compound & symmetry & system & functional & volume per atom [Å³/atom] & measured \\
\hline
FePt₂Ni & P4/mmm & - & EAM (force field) & 12.7 & - \\
TaRhCo & P6₃/mmc & -1.5% biaxial strain in the (0001) plane & MACE-MPA-0 (machine-learned potential) & 13.7 & - \\
Ca2Ni3Au & R-3m & - & PET-OMat-S (machine-learned potential) & 16.9 & - \\
nitrogen(IV) oxide & Im3̄ & at 4 GPa & r²SCAN+D3(BJ) & 10.6 & NO2 (Im-3) at ambient pressure: volume = 12.94 Å³/atom (100 K, diffraction) \\
NaKF₂ & R3̄m & - & HSE06 & 15.8 & - \\
Cd4Hg2S4TeSe & P1 & +4.5% biaxial strain in the (001) plane & LDA & 27.6 & - \\
Cs₃CuF₆ & P1̄ & at 4 GPa & r2SCAN & 18.7 & - \\
PbLa₂TiO₆ & P2₁/c & - & HSE06 & 14.6 & - \\
In₅Si & P2/m & - & PBEsol & 24.0 & - \\
SrCo₂In₂ & I4/mmm & - & PET-OMat-S (machine-learned potential) & 21.0 & - \\
silver(I) hexafluoroantimonate & R3̄ & at 3 GPa & r2SCAN & 13.9 & AgSbF6 (Ia-3) at ambient pressure: volume = 14.70 Å³/atom (diffraction) \\
Mg3HgO4 & Pmm2 & - & PET-OMat-S (machine-learned potential) & 13.1 & - \\
cadmium diphosphide & Pna2₁ & -1% uniaxial strain along [010] & PBEsol+D3(BJ) & 22.1 & unstrained CdP2 (Pna21): volume = 23.07 Å³/atom (diffraction) \\
ScZrNi₂ & Fm3̄m & - & LDA & 15.1 & - \\
LuSeF & P6₃/mmc & - & PET-MAD-S 1.6 (machine-learned potential) & 17.5 & - \\
TePI & P3m1 & - & LDA & 28.4 & - \\